{"formula": "MnFeCo3Ni3", "sg": "P4mm", "case": "+1.5% biaxial strain parallel to (001)", "xc": "PBEsol", "mean atomic volume [Å3/atom]": 10.7}
{"formula": "FeSbO4", "sg": "F222", "case": "+0.8% biaxial strain parallel to (100)", "xc": "PBE", "maximum spin magnetic moment on a single atom [μB]": 3.605, "elastic strain energy [meV per atom]": 1.480, "avg. in-plane stress (+ = tension) [GPa]": 2.305}
{"formula": "Mn3Ir", "sg": "P6_3/mmc", "case": "+3.6% shear deformation between [1-100] and [0001]", "xc": "PBE", "average nearest-neighbor distance ⟨dNN⟩ [Å]": 2.444, "smallest first-neighbour distance of iridium [Å]": 2.530, "first-shell Ir bond distance (max.) [Å]": 2.607}
{"formula": "Sr2ZrTiO6", "sg": "P4mm", "xc": "PBE", "unit-cell parameter a [Å]": 4.038, "unit-cell parameter c [Å]": 8.292, "volumetric mass density [g/cm^3]": 5.039, "average nearest-neighbor distance ⟨dNN⟩ [Å]": 2.110}
{"formula": "NaLaZr2O6", "sg": "P4/mmm", "case": "8 GPa", "xc": "r2SCAN", "computed direct gap Eg,dir [eV]": 3.958}
{"formula": "La3Ni4Si4", "sg": "Immm", "case": "-0.5% biaxial strain parallel to (001)", "xc": "PET-MAD-S 1.6 (machine-learned potential)", "mean atomic volume [Å3/atom]": 18.3}
{"formula": "PtNi6Al", "sg": "P4/mmm", "xc": "EAM (force field)", "remark": "without LO-TO splitting", "ω_max(Γ) [1/cm]": 334}
{"formula": "Al3PAsSb", "sg": "P3m1", "case": "6 GPa", "xc": "GW (G0W0 from PBE)", "computed band gap Eg [eV]": 0.86}
{"formula": "TiMoN2", "sg": "P3m1", "case": "-1.5% biaxial strain parallel to (10-10)", "xc": "PBEsol", "computed band gap Eg [eV]": 0.00}
{"formula": "TaNbO5", "sg": "P2/m", "case": "-1.5% [010] uniaxial strain", "xc": "PBEsol", "mean atomic volume [Å3/atom]": 16.9}
{"formula": "AsPN2Br4", "sg": "Cm", "xc": "PBE+D3(BJ)", "mean atomic volume [Å3/atom]": 28.3}
{"formula": "W2V2S5Te3", "sg": "Cm", "case": "-1.2% biaxial strain parallel to (100)", "xc": "PBE+D3(BJ)", "mean atomic volume [Å3/atom]": 19.0}
{"formula": "CaMn2Al2O7", "sg": "C2/c", "xc": "PBE+U", "mean atomic volume [Å3/atom]": 13.8}
{"formula": "K4Sb2O5", "sg": "Amm2", "case": "-2.4% [001] uniaxial strain", "xc": "PET-OMat-S (machine-learned potential)", "mean atomic volume [Å3/atom]": 21.4}
{"formula": "HfTiB4", "sg": "P6/mmm", "xc": "PBEsol", "lowest optical phonon frequency at Γ (imaginary shown as negative) [1/cm]": 228.8}
{"formula": "SnSb2Te4", "case": "two-dimensional crystal, +3% equibiaxial in-plane strain", "xc": "PBE", "remark": "doubtful: the k-points may have missed a band edge, or a crossing of bands", "computed band gap Eg [eV]": 0.43}
{"formula": "MgZn7O8", "sg": "R3m", "case": "-0.5% biaxial strain parallel to (10-10)", "xc": "rigid-ion Morse (force field)", "mean atomic volume [Å3/atom]": 11.7}
{"formula": "TiSnSe4", "sg": "P-3m1", "xc": "LDA", "mean atomic volume [Å3/atom]": 22.5}
{"formula": "cinnabar (HgS)", "case": "-3% (0001) biaxial strain, out-of-plane dimension fixed", "xc": "HSE06", "computed band gap Eg [eV]": 1.69, "expt.": "unstrained HgS (P3221): band gap = 2.27 eV (roughly, an optical gap, at an unstated temperature)"}
{"formula": "TiGeSi", "sg": "F222", "case": "+0.5% biaxial strain parallel to (001)", "xc": "MACE-MPA-0 (machine-learned potential)", "elastic strain energy [meV per atom]": 0.663, "avg. in-plane stress (+ = tension) [GPa]": 1.401}
{"formula": "cubic BaMoO3", "xc": "WC", "electronic density of states near the Fermi level (within about 0.2 eV) [states/eV per atom]": 0.391}
{"formula": "hcp Au", "sg": "P6_3/mmc", "xc": "SevenNet-l3i5 (machine-learned potential)", "lowest optical phonon frequency at Γ (imaginary shown as negative) [1/cm]": 28.81}
{"formula": "fcc Sr", "xc": "rev-vdW-DF2", "remark": "doubtful: differences from other cells or methods may come from unequal k-meshes, smearings or other settings", "bulk modulus [GPa]": 12, "expt.": "bulk modulus = 11.8 GPa (isothermal)"}
{"formula": "Se", "sg": "Pm-3m", "xc": "vdW-DF-cx", "electronic density of states near the Fermi level (within about 0.2 eV) [states/eV per atom]": 0.512, "mean magnitude of the group velocity on the Fermi surface [10⁵ m/s]": 15.64}